Calculated properties

According to r2SCAN+U, CoPtO3 (R-3, No. 148) has a magnetic moment of 0.00 μ_B/atom.
According to r²SCAN, neodymium scandium oxide (NdScO3) (Cmcm, No. 63) (remark: 4f moments left out) has a magnetic moment of 0.00 μ_B/atom.
At the r²SCAN level, NaSr2GdTe4 (R-3m, No. 166) shows a magnetic moment of 0.00 μ_B/atom.
According to r2SCAN+rVV10, NaBeN (P6_3/mmc, No. 194) has a magnetic moment of 0.00 μ_B/atom.
At the r²SCAN level, HfIr (Pnma, No. 62) shows a magnetic moment of 0.00 μ_B/atom.
At the r2SCANh level, Na3AlP2 (Ibam, No. 72) shows a magnetic moment of 0.00 μ_B/atom.
According to r2SCAN+U, sodium trifluoromanganate (NaMnF3) (Fdd2, No. 43) has a magnetic moment of 1.00 μ_B/atom.
According to r²SCAN, RbAsS2 (R-3m, No. 166) has a magnetic moment of 0.00 μ_B/atom.
At the r²SCAN level, MgMn5As4 (Aea2, No. 41) shows a magnetic moment of 0.00 μ_B/atom.
According to r2SCAN+rVV10, ZnSnP2 (P-4m2) has a magnetic moment of 0.00 μ_B/atom.
According to GGA-PBE, KCuHfSe3 (Cmcm) has a magnetic moment of 0.00 μ_B/atom.
According to GGA-PBE, CsCaYCl6 (F-43m, No. 216) has a magnetic moment of 0.00 μ_B/atom.
According to r2SCAN+U, Ba2VO(AsO4)2 (P21) (remark: the magnetic order is undecided) has a magnetic moment of 0.07 μ_B/atom.
At the r2SCAN+rVV10 level, Cs3Au3P2 (Cmcm, No. 63) shows a magnetic moment of 0.00 μ_B/atom.
According to r²SCAN, LiB2F7 (P-1) has a magnetic moment of 0.00 μ_B/atom.
At the r2SCAN+D4 level, NH4HPCl3 (P21) shows a magnetic moment of 0.00 μ_B/atom.
According to r²SCAN, MnCoNiAl (F-43m, No. 216) has a magnetic moment of 1.25 μ_B/atom. In experiments on MnCoNiAl (alloy, Pm-3m), the saturation moment per atom is 1.225 μB (magnetometry).
At the GGA-PBE level, Sc5NiSi2 (Cmcm) shows a magnetic moment of 0.00 μ_B/atom.
At the GGA-PBE level, EuIr3Si2 (Imma, No. 74) shows a magnetic moment of 1.10 μ_B/atom.
At the HSE level, BaCO3 (P-421m) shows a magnetic moment of 0.00 μ_B/atom.
According to r2SCAN+U, Ra2BiFeO6 (Fm-3m, No. 225) has a magnetic moment of 0.00 μ_B/atom.
According to GGA-PBE, Ar2NaSbF6 (Fm-3m, No. 225) has a magnetic moment of 0.00 μ_B/atom.
At the GGA-PBEsol level, strontium mononitride (SrN) (C2/m, No. 12) shows a magnetic moment of 0.12 μ_B/atom.
According to r²SCAN, ThMnNi4 (P-6m2, No. 187) has a magnetic moment of 0.76 μ_B/atom.